formula; symmetry; case; functional; remark; result; measured
(0 1 0)-oriented PdSeS surface; Pca21; d_slab = 17.1 Å; HSE06+D3(BJ)-ATM; -; calculated band gap 0.48 eV; bulk PdSeS (alloy, Pbca): band gap = 0.65 eV
(1 0 0)-oriented In3PAs2 surface; C2; d_slab = 18.9 Å; DFT (LDA); -; surface energy 0.71 J/m2; -
ScSbSTe2; R3m; sheet, 2 layers; PBE+D3(BJ); doubtful; work function 3.15 eV; -
t-ZrO2; -; -; DFT-PBEsol; -; calculated band gap 4.00 eV; band gap = 5.8 eV (tetragonal)
In2AlGaP2As2; Pm; -; DFT (LDA); -; energy of mixing from InGaPAs and InAlPAs in the Pmn21 structure 0.584 meV/atom; -
Cd5S2SeTe2; Cm; P substituting for S (site 2 of 2), 1 in 6; DFT-r2SCAN; -; "lattice constant a 7.528 Å; lattice constant b 4.349 Å; lattice constant c 18.34 Å; mean distance from the doped site to its 4 nearest neighbours 2.505 Å; change in volume per atom -0.335 %"; -
In4Se3S; Cm; -; PBE+D3(BJ); without LO-TO splitting; top optical phonon 270 cm-1; -
(10-11)-oriented hcp Rh surface; P63/mmc; d_slab = 12.3 Å; DFT-PBEsol; -; "mean distance to the nearest neighbour 2.637 Å; distance between the film's outermost nuclei 10.46 Å; shortest distance between two atoms 2.613 Å"; -